Computed values

Crystal  Space group  System  Functional  Remark  Mean atomic volume [Å³/atom]  measured
Zn₂GeSiN₄  No. 7  -0.5% biaxial strain in the (100) plane  PET-OMat-S (machine-learned potential)  -  11.1  -
IrPd₂Au₃  No. 12  -0.8% biaxial strain in the (100) plane  PET-OMAD-S (machine-learned potential)  -  15.5  -
Nb₃Al₃C₅  No. 194  -  PBEsol  -  11.1  -
Fe2CoPd2Ni3  Pmm2  -  PBE  -  12.4  -
Li₂Cr₃OsO₈  No. 160  -  PBE+U  -  10.9  -
titanium(IV) oxide  No. 137  -  PBE  -  10.2  TiO2 (P42/mnm): volume 10.41 Å³/atom (diffraction)
ScIn₂GaO₆  No. 146  -  MACE-MPA-0+D3(BJ) (machine-learned potential)  -  11.9  -
Ga₂GeSiO₇  No. 8  -  MACE-MPA-0 (machine-learned potential)  -  11.4  -
TaNBr  No. 156  at 4.5 GPa  PBE+D3(BJ)  -  16.1  -
ZrSi2O6  C222  -  MACE-MPA-0 (machine-learned potential)  -  17.5  -
Hf₂TiS₆  No. 164  -  vdW-DF-cx  -  20.6  -
Ag₂GaFeTe₄  No. 82  -  LDA  -  27.4  -
ZnIr  Pm-3m  -  r2SCAN  -  13.6  -
AlGa₃O₆  No. 8  -  PBEsol  doubtful  10.3  -
CSi₅  No. 156  -  GFN1-xTB (tight binding)  -  18.3  -
SrCaPI  Pmm2  -  PET-OMAD-S (machine-learned potential)  -  41.3  -
GeSi₂O₆  No. 5  +1.6% biaxial strain in the (100) plane  rigid-ion Morse (force field)  -  14.1  -
SnGeSi2O8  Cmmm  at 20 GPa  rigid-ion Morse (force field)  -  8.9  -
Si₂CO₆  No. 5  -  PBE  -  10.7  -
TaVO₅  No. 11  -1.2% biaxial strain in the (001) plane  PET-MAD-S 1.6 (machine-learned potential)  -  12.7  unstrained TaVO5 (Pnma): volume 16.19 Å³/atom (diffraction)
caesium chloride  No. 221  -3% biaxial strain in the (110) plane  PBE  -  35.7  unstrained CsCl (Pm-3m): volume 34.84 Å³/atom (diffraction)
tungstic oxide  No. 113  -  r2SCAN  -  14.0  WO3 (P21/c): volume 13.22 Å³/atom (diffraction)
Mg2CdZn2Te5  Imm2  +0.75% biaxial strain in the (010) plane  PET-MAD-S 1.6+D3(BJ) (machine-learned potential)  -  31.5  -
InAlPAs  No. 25  -  PET-OMat-S+D3(BJ) (machine-learned potential)  -  24.0  -
NbTiCSi  No. 123  at 3 GPa  PBE  -  13.5  -
CaC2-type barium dioxide  -  -  MACE-MPA-0 (machine-learned potential)  -  17.4  volume 16.33 Å³/atom (diffraction)
ScYO3  R-3c  at 2.5 GPa  MACE-MPA-0 (machine-learned potential)  -  14.2  -
GaAl₃Te₄  No. 121  -  MACE-MPA-0 (machine-learned potential)  -  27.8  -
Sn₆S₅Se  No. 164  -  PBE  -  25.3  -
Ni₂GeSi  No. 26  +3% biaxial strain in the (001) plane  PET-MAD-S 1.6 (machine-learned potential)  -  13.0  -
PbSnCSe  No. 160  -  LDA  -  24.9  -
iron digermanide  No. 69  -  PET-OMat-S (machine-learned potential)  -  14.6  -